First-principles data

| Formula | Symmetry | System | experiment | Theory | Remark | Result |
|---|---|---|---|---|---|---|
| SnPtS2Te2 | Pm | neutral native S interstitial, 24-atom cell | - | rVV10 | - | density of states within about 0.4 eV of the Fermi level 0.260 states/eV per atom |
| MgRh6Si4 | P-6m2 | neutral Si monovacancy (9-fold site), 33-atom cell | - | DFT (PBEsol) | - | density of states within about 0.4 eV of the Fermi level 0.539 states/eV per atom |
| ordered Ti2CGe0.5Sn0.5 | P-6m2 | Mg replacing Sn, 1 in 4 | - | HSE06 hybrid DFT | - | density of states within about 0.4 eV of the Fermi level 0.305 states/eV per atom |
| Fe3Co5 | I4/mmm | - | - | HSE06 hybrid DFT | - | density of states within about 0.4 eV of the Fermi level 0.372 states/eV per atom; spin polarisation near the Fermi level -39.99 %; largest spin moment on one atom 3.160 μB |
| Ge6Si3C | I-4m2 | B substituting for C, 1 in 5 | - | r2SCAN meta-GGA | - | density of states within about 0.4 eV of the Fermi level 0.098 states/eV per atom |
| Sr3HfAl2O9 | P-3m1 | neutral O monovacancy (next to 1 Al and 1 Hf), 45-atom cell | - | HSE06 hybrid DFT | - | density of states within about 0.4 eV of the Fermi level 0.313 states/eV per atom |
| LaPt6Sb | P4/mmm | - | - | DFT (PBEsol) | - | density of states within about 0.4 eV of the Fermi level 0.440 states/eV per atom |
| Zr6RhAl2 | P-62m | neutral Zr on the Al site, 27-atom cell | - | HSE06 hybrid DFT | - | density of states within about 0.4 eV of the Fermi level 0.761 states/eV per atom |
| Nb2V3Al | R-3m | neutral Nb on the Al site, 24-atom cell | - | HSE06 hybrid DFT | - | density of states within about 0.4 eV of the Fermi level 0.761 states/eV per atom |
| cubic Laves phase NbCr2 | - | Re replacing Cr, 1 in 16 | - | r2SCAN meta-GGA | - | density of states within about 0.4 eV of the Fermi level 1.063 states/eV per atom |
| MnFe6Ga6 | Immm | neutral Ga vacancy (10-fold site), 26-atom cell | - | DFT (PBEsol) | - | density of states within about 0.4 eV of the Fermi level 0.599 states/eV per atom; spin polarisation near the Fermi level -11.14 %; net spin moment of the cell 28.24 μB; largest spin moment on one atom 3.603 μB |
| gupeiite (Fe3Si) | - | - | shear modulus 88 GPa (experimental value quoted from Rausch and Kayser), Young's modulus 203.07 GPa, C11 232 GPa (single crystal, 293 K, ultrasonic), C12 156.27 GPa (DO3) | DFT (PBEsol) | - | density of states within about 0.4 eV of the Fermi level 0.925 states/eV per atom; spin polarisation near the Fermi level 19.67 %; shear modulus (Hill average) 111.6 GPa; Young's modulus (Hill average) 287.6 GPa; elastic constant C11 310.6 GPa; elastic constant C12 184.8 GPa |
| Hf2Ta5C7 | R-3m | - | - | AM05 | - | density of states within about 0.4 eV of the Fermi level 0.287 states/eV per atom |
| HfCrAl6 | P4/mmm | Ni replacing Cr, 1 in 4 | - | DFT-LDA | - | density of states within about 0.4 eV of the Fermi level 0.419 states/eV per atom; spin polarisation near the Fermi level 5.96 %; net spin moment of the cell 3.104 μB; largest spin moment on one atom 1.668 μB |
| Nb4WGe3 | C2/c | - | - | r2SCAN+SOC | doubtful: the average over energy may be far from the value at the Fermi level itself, and can even change the other way | density of states within about 0.4 eV of the Fermi level 0.516 states/eV per atom |
| IrNi6CuAg4 | Imm2 | - | - | DFT (PBEsol) | - | density of states within about 0.4 eV of the Fermi level 1.297 states/eV per atom; spin polarisation near the Fermi level -25.45 %; largest spin moment on one atom 0.441 μB; energy of mixing from IrNi6Cu5 and IrNi6Ag5 in the Immm structure 26.66 meV/atom |
| CuInGaTe4 | P222 | - | - | HSE06 hybrid DFT | - | density of states within about 0.4 eV of the Fermi level 0.441 states/eV per atom |
| Hf2FeSi2 | C2/m | - | - | r2SCAN-L | - | density of states within about 0.4 eV of the Fermi level 0.544 states/eV per atom |
| Pd7Cu3 | C2/m | neutral Pd monovacancy (site 1 of 4), 30-atom cell | - | r2SCAN+D3(BJ) | - | density of states within about 0.4 eV of the Fermi level 0.968 states/eV per atom |
| CaCo2SiP | I4mm | - | - | HISS | - | density of states within about 0.4 eV of the Fermi level 0.195 states/eV per atom |
| CaRuRhC2 | I-4m2 | Mn substituting for Ru, 1 in 5 | - | HSE06 hybrid DFT | - | density of states within about 0.4 eV of the Fermi level 0.224 states/eV per atom |
| HfPd2In | P4/mmm | Ag replacing In, under +1.6% of biaxial strain in the (001) plane (on the ordered crystal's own axes), 25% Ag | - | WC | - | density of states within about 0.4 eV of the Fermi level 0.585 states/eV per atom |
| Ti3Mo2Al | P4/mmm | neutral Ti on the Mo site, 24-atom cell | - | vdW-DF3-opt1 | - | density of states within about 0.4 eV of the Fermi level 1.022 states/eV per atom |
| MgLa2Sn9 | P4/mmm | Pb replacing Sn (site 3 of 4), 1 in 18 | - | OFR2 | - | density of states within about 0.4 eV of the Fermi level 0.510 states/eV per atom |
| Ca4AuZn | P4/mmm | neutral interstitial Ar atom, 24-atom cell | - | DFT (PBEsol) | - | density of states within about 0.4 eV of the Fermi level 0.752 states/eV per atom |
| Mg2Ir5GaB2 | P4/mbm | Al replacing Ga, 1 in 4 | - | DFT (PBEsol) | doubtful | density of states within about 0.4 eV of the Fermi level 0.307 states/eV per atom |
| Ti3B2 | P4/mbm | neutral interstitial C atom, 30-atom cell | - | AM05 | - | density of states within about 0.4 eV of the Fermi level 0.872 states/eV per atom |
| ScPt2Zn3 | P6/mmm | neutral Sc on the Zn site, 36-atom cell | - | DFT (PBEsol) | - | density of states within about 0.4 eV of the Fermi level 0.477 states/eV per atom |
| Pb6Se5 | C2/m | Ga substituting for Pb (site 2 of 2), 1 in 18 | - | r2SCAN meta-GGA | - | density of states within about 0.4 eV of the Fermi level 0.194 states/eV per atom |
| Ti2WCo9 | R3m | - | - | r2SCAN meta-GGA | - | density of states within about 0.4 eV of the Fermi level 0.979 states/eV per atom |
| Mg3Pd12Ag | P4/mmm | neutral H interstitial, 32-atom cell | - | r2SCAN meta-GGA | - | density of states within about 0.4 eV of the Fermi level 0.788 states/eV per atom |
| La2Ru3Ni | R-3m | - | - | r2SCAN meta-GGA | - | density of states within about 0.4 eV of the Fermi level 0.850 states/eV per atom |